Simulation summary

r²SCAN predicts that CaRuAsF [P4/nmm] has a V/N of 16.6 A^3/atom.

r2SCAN+rVV10 predicts that Rb3SmDy2Se6 [C2/m] has a V/N of 30.4 A^3/atom.

r²SCAN predicts that LaCe2Pd4Si4 [Immm] has a V/N of 20.1 A^3/atom.

r²SCAN predicts that Sn2AsP [R-3m] has a V/N of 22.6 A^3/atom.

r²SCAN predicts that Na2Mo4O13 [P-1] has a V/N of 13.8 A^3/atom.

r2SCAN+rVV10 predicts that Sr2ZnO2IBr [I4mm] has a V/N of 21.4 A^3/atom.

r²SCAN predicts that NiIr2Pt [Pmm2] has a V/N of 13.7 A^3/atom.

r²SCAN gives Tl4Ba3O9 [R3] a V/N of 17.0 A^3/atom.

r²SCAN predicts that BaSrMgAl [F-43m] has a V/N of 35.8 A^3/atom.

r2SCAN+rVV10 predicts that RbNaZrBr6 [P-31c] has a V/N of 35.8 A^3/atom.

r²SCAN gives Ca2Pd [P-62m] a V/N of 26.9 A^3/atom.

r2SCAN+rVV10 predicts that C15H13Cl4N3Zn [Imm2] has a V/N of 12.1 A^3/atom. Experimentally, it has a volume of 12.54 Å³/atom (293 K, diffraction).

r²SCAN gives Y2RhIr [P4/mmm] a V/N of 19.9 A^3/atom.

r²SCAN gives La5In3O [I4/mcm] a V/N of 30.9 A^3/atom.

r²SCAN gives AuGe5Se4 [I4/mmm] a V/N of 21.3 A^3/atom.

r2SCAN+rVV10 gives La4GaPS2 [P2/m] a V/N of 27.4 A^3/atom.

r²SCAN predicts that Y6C4Te [Cmcm] has a V/N of 19.8 A^3/atom.

r²SCAN predicts that La3Ni7Si4 [C2/m] has a V/N of 16.4 A^3/atom.

r²SCAN gives Sc4FeIn [C2/c] a V/N of 22.3 A^3/atom.

r²SCAN predicts that Bi2CmO4Br [P4/mmm] has a V/N of 18.1 A^3/atom.

r²SCAN predicts that Na3Ca2PdO6 [C2/m] has a V/N of 12.5 A^3/atom.

r2SCAN+rVV10 predicts that RbPbAs [P3m1] has a V/N of 34.7 A^3/atom.

r²SCAN gives Zr2CuAu3Al2 [P3m1] a V/N of 17.7 A^3/atom.

r²SCAN predicts that PrCo2B2 [I4/mmm] has a V/N of 12.9 A^3/atom.